Task: estimate the r²SCAN+rVV10 result for HfTiNi [Pnma] (remark: doubtful: the average over energy may be far from the value at the Fermi level itself, and can even change the other way).
Answer: DOS near EF (about ±0.4 eV) 0.816 states/eV per atom

Task: estimate the GGA-PBEsol result for ordered SrAgP0.5Sb0.5 [P-6m2].
Answer: unit-cell edge length a 4.562 Å, c lattice constant 8.355 Å, ρ 5.997 g cm⁻³, mean nearest-neighbor separation 2.854 Å, minimum first-shell distance around Sr 3.296 Å and longest center-to-vertex distance in the Sr coordination polyhedron 3.429 Å

Task: estimate the rev-vdW-DF2 result for CO2 [P42/mnm] (at 2 GPa).
Answer: volume per atom 12.3 Å³ per atom
Measurements on CO2 (Pa-3) at ambient pressure find a volume of 14.82 Å³/atom (150 K, diffraction).

Q: What does WC give for In3AlNP3 [P3m1]?
A: The volume per atom is 21.8 Å³ per atom.

Q: What does HSE06+D3 give for HgN3 [P21/c] (at 0.5 GPa)?
A: The volume per atom is 16.8 Å³ per atom.

Q: What does HSE12s give for ordered ZnSn0.5Ge0.5S3 [R3]?
A: The computed minimum direct band gap is 2.208 eV.

Q: What does GLLB-SC give for He (helium) [Im-3m]?
A: The computed minimum direct band gap is 30.51 eV.

Q: What does SCAN give for AlNbO4 (aluminum niobate) [Cmcm] (at the lattice parameters of AlVO4)?
A: The computed bandgap energy is 4.02 eV.

Task: estimate the vdW-DF3-opt1 result for Sr3Zn6Sn3PbGe2 [Fmm2].
Answer: DOS near EF (about ±0.4 eV) 0.300 states/eV per atom

Task: estimate the PBEsol+DMFT result for Zr2NbS3Te3 [P3m1].
Answer: computed bandgap energy 0.00 eV

Task: estimate the PET-OMat-S (machine-learned potential) result for PbSn2Se3 [Immm] (+0.75% equibiaxial strain in (001)).
Answer: energy relative to the unstrained structure 0.776 meV per atom and average in-plane normal stress (+ tensile, − compressive) 0.586 GPa

Task: estimate the GGA-PBEsol result for Li2CdPbO4 [Imma] (ordering with Imma symmetry, 62% of pairs unlike).
Answer: heat of formation -1.29 eV/atom